Simulation summary

compound & space group & case & lab value & functional & calculated band gap [eV] \\
\hline
CdCl2 & R-3m & sheet, 5 layers & bulk CdCl2 (R-3m): band gap 6.4 eV (single crystal, near-normal-incidence reflectance) & HSE06@PBE & 4.92 \\
triclinic ordered ZrBr3.5Cl0.5 & P1 & - & - & LDA & 2.50 \\
K2Na5AgSe4 & Cm & - & - & PBE+D3 & 0.96 \\
rhombohedral B2CSe & R3m & 2D form, 1L & - & r2SCAN+rVV10 & 0.88 \\